When Al2BP3 [Imm2] (ε_biax = +0.75% in the (001) plane) is calculated with LDA, the calculated band gap is 0.69 eV.
We ran DD-RSH-CAM on orthorhombic beryllium silicon nitride [Pna2_1] (ε_biax = +0.8% in the (001) plane) and found that its calculated band gap is 7.64 eV.
When PdO2 [P63mc] (+1% biaxial strain in the (0001) plane) is calculated with rev-vdW-DF2, the calculated band gap is 0.91 eV.
When AgNi4Sn [F-43m] is calculated with TM, the calculated band gap is 0.00 eV.
When In3BP2Sb2 [Cm] is calculated with WC, the calculated band gap is 0.00 eV.
We ran RS-DDH on Zn2SnTe4 [I-4] and found that its calculated band gap is 1.04 eV.
When Hf2HgI2Br2 [C2/m] (same cell size and shape as Ti2HgI2Br2) is calculated with HISS, the calculated band gap is 1.25 eV.
We ran HISS on Hf2PdSi2 [Immm] and found that its calculated band gap is 0.00 eV.
We ran HISS on LaAu4Zn [F-43m] and found that its calculated band gap is 0.00 eV.
When MoN2F4 [P-1] ([100] axis strained by +1.6%, remaining dimensions unchanged) is calculated with r2SCAN+rVV10 (remark: doubtful: a control may not isolate what it is meant to, or may not be quite as described), the calculated band gap is 0.54 eV.
When LiCaCoH6 [F-43m] is calculated with r²SCAN, the calculated band gap is 2.55 eV.
When Cu2CdSnSeTe3 [Cm] (+1.5% uniaxial strain along [010]) is calculated with r²SCAN (remark: doubtful: the gap is so narrow that the bands may be crossed or inverted), the calculated band gap is 0.09 eV.
We ran HSE06 on MgGa2HfO6 [R3] and found that its calculated band gap is 5.46 eV.
When Cd5STe4 [Imm2] is calculated with HSE06, the calculated band gap is 1.33 eV.
When CoPt3O6 [Cmmm] (under 4 GPa pressure) is calculated with r2SCAN+rVV10 (remark: not the ground state), the calculated band gap is 0.45 eV.
When scheelite-type rubidium pertechnetate [I4_1/a] is calculated with LDA, the calculated band gap is 3.28 eV.
When InGa2P3 [Cc] is calculated with HSE06, the calculated band gap is 2.19 eV.
We ran TASK on mercuric oxide [P6_3mc] and found that its calculated band gap is 0.00 eV. Experiment gives HgO (Pnma) a band gap of 2.19 eV (powder, photoconductivity).
We ran HSE06 on HfTaWMo [Pmmm] and found that its calculated band gap is 0.00 eV.
We ran HSE06 on TiRh5 [Cmmm] (under uniaxial strain of -1% in the [001] direction) and found that its calculated band gap is 0.00 eV.
When rock-salt indium nitride is calculated with LDA, the calculated band gap is 0.18 eV. When InN (phase not stated) is measured, the band gap is 0.7 eV (approximate, revised value).
We ran PBEsol on Sc5AuS8 [F-43m] and found that its calculated band gap is 0.84 eV.
When ZrPd2Hg [Fmmm] is calculated with HSE06, the calculated band gap is 0.00 eV.
When CaHN [I4mm] is calculated with r²SCAN, the calculated band gap is 2.76 eV.